First-principles data

Within SevenNet-0 (machine-learned potential), FeCr2SnO6 (R3) is found to have a shear modulus (VRH average) of 54.70 GPa, a Young's modulus (Voigt–Reuss–Hill average) of 148.4 GPa, an elastic stiffness constant C11 of 263.9 GPa, an elastic stiffness constant C12 of 156.5 GPa, an elastic stiffness constant C13 of 130.1 GPa and an elastic stiffness constant C33 of 211.2 GPa.
Nb4GaS8 (F-43m) (under 2 GPa) was studied in MACE-MPA-0 (machine-learned potential), where its atomic volume equals 19.4 Å^3/atom. Measurements on Nb4GaS8 (F-43m) at ambient pressure find a volume of 19.14 Å³/atom (293 K, diffraction).
Within MACE-MPA-0 (machine-learned potential), Nb4VC3 (P63/mmc) is found to have a wavenumber of the lowest-lying optical phonon at the Brillouin zone centre (negative if imaginary) of 28.28 cm^-1.
Within PBEsol+DMFT, Ta2NbW2V4 (C2/m) is found to have a long-time d-shell moment in the paramagnet (maximum over sites) of 0.441 Bohr magnetons, a largest instantaneous d-electron local moment of 1.906 Bohr magnetons and a quasiparticle mass renormalisation of 1.257.